{"formula": "trigonal CrSrKF₆", "sg": "P-31c", "xc": "hybrid DFT (HSE06)", "calculated least direct gap [eV]": 6.02}
{"formula": "monoclinic C₄H₁₂N₆", "sg": "P2₁/c", "xc": "r2SCAN+rVV10", "calculated least direct gap [eV]": 5.13}
{"formula": "orthorhombic CuLaCaTeSe₂", "sg": "Cmcm", "xc": "hybrid DFT (HSE06)", "calculated least direct gap [eV]": 1.60, "calculated band gap with spin-orbit coupling [eV]": 1.52, "calculated least direct gap with spin-orbit coupling [eV]": 1.52}
{"formula": "triclinic C₁₀H₂F₄O₂S", "sg": "P-1", "xc": "hybrid DFT (HSE06)", "calculated least direct gap [eV]": 4.28, "calculated band gap with spin-orbit coupling [eV]": 4.15}
{"formula": "trigonal CrCoNaF₆", "sg": "P-31c", "xc": "hybrid DFT (HSE06)", "calculated least direct gap [eV]": 5.22}
{"formula": "orthorhombic CmSeI", "sg": "Pmmn", "xc": "hybrid DFT (HSE06)", "calculated least direct gap [eV]": 3.08, "calculated band gap with spin-orbit coupling [eV]": 2.86}
{"formula": "Fr2ScBr5", "sg": "P4/mmm", "xc": "hybrid DFT (HSE06)", "calculated least direct gap [eV]": 4.13, "calculated band gap with spin-orbit coupling [eV]": 4.02, "calculated least direct gap with spin-orbit coupling [eV]": 4.11}
{"formula": "BaRhPuO6", "sg": "P-31c", "xc": "hybrid DFT (HSE06)", "calculated least direct gap [eV]": 1.86}
{"formula": "β-dicobalt silicate", "xc": "hybrid DFT (HSE06)", "calculated least direct gap [eV]": 3.84}
{"formula": "orthorhombic Co₂N (dicobalt nitride)", "sg": "Pnnm", "xc": "hybrid DFT (HSE06)", "calculated least direct gap [eV]": 0.61}
{"formula": "orthorhombic NH₄B₅O₆(OH)₄·2H₂O", "sg": "Aea2", "xc": "hybrid DFT (HSE06)", "calculated least direct gap [eV]": 7.53, "calculated band gap with spin-orbit coupling [eV]": 7.53}
{"formula": "tetragonal NH₄AgWS₄", "sg": "I-4", "xc": "hybrid DFT (HSE06)", "calculated least direct gap [eV]": 2.77, "calculated band gap with spin-orbit coupling [eV]": 2.44, "calculated least direct gap with spin-orbit coupling [eV]": 2.74}
{"formula": "tetragonal AgNaSe", "sg": "P4/nmm", "xc": "hybrid DFT (HSE06)", "calculated least direct gap [eV]": 0.94, "calculated band gap with spin-orbit coupling [eV]": 0.85}
{"formula": "SrMgZn2O4", "sg": "I-42m", "xc": "hybrid DFT (HSE06)", "calculated least direct gap [eV]": 3.40, "calculated band gap with spin-orbit coupling [eV]": 3.08}
{"formula": "tetragonal Cs₂IF", "sg": "P4/nmm", "xc": "hybrid DFT (HSE06)", "calculated least direct gap [eV]": 5.16, "calculated band gap with spin-orbit coupling [eV]": 4.83, "calculated least direct gap with spin-orbit coupling [eV]": 4.83}
{"formula": "monoclinic Cm₂Ta₂O₇Cl₂", "sg": "C2/m", "xc": "hybrid DFT (HSE06)", "calculated least direct gap [eV]": 4.53, "calculated band gap with spin-orbit coupling [eV]": 3.97}
{"formula": "orthorhombic AlFeCuO₄", "sg": "C222₁", "xc": "hybrid DFT (HSE06)", "calculated least direct gap [eV]": 3.28}
{"formula": "trigonal PdFrIO₆", "sg": "P312", "xc": "hybrid DFT (HSE06)", "calculated least direct gap [eV]": 3.28, "calculated band gap with spin-orbit coupling [eV]": 3.22, "calculated least direct gap with spin-orbit coupling [eV]": 3.22}
{"formula": "monoclinic Sr₂CuWO₆ (strontium copper tungstate)", "sg": "C2/m", "xc": "hybrid DFT (HSE06)", "calculated least direct gap [eV]": 3.89, "calculated band gap with spin-orbit coupling [eV]": 3.84}
{"formula": "trigonal MnCdPbF₆", "sg": "P-31c", "xc": "hybrid DFT (HSE06)", "calculated least direct gap [eV]": 4.25, "calculated band gap with spin-orbit coupling [eV]": 3.75}
{"formula": "tetragonal Np₂SrK₂O₇", "sg": "I4/mmm", "xc": "hybrid DFT (HSE06)", "calculated least direct gap [eV]": 3.09}
{"formula": "monoclinic C₆H₈CdI₂N₄", "sg": "C2/c", "xc": "hybrid DFT (HSE06)", "calculated least direct gap [eV]": 4.59, "calculated band gap with spin-orbit coupling [eV]": 4.35, "calculated least direct gap with spin-orbit coupling [eV]": 4.51}
{"formula": "rhombohedral Cr₃Na₃GeO₈", "sg": "R-3m", "xc": "hybrid DFT (HSE06)", "calculated least direct gap [eV]": 4.91}
{"formula": "rock-salt praseodymium(III) nitride", "sg": "Fm-3m", "xc": "hybrid DFT (HSE06)", "remark": "4f levels left out", "calculated least direct gap [eV]": 0.63, "expt.": "smallest direct gap = 1.03 eV (optical absorption edge)"}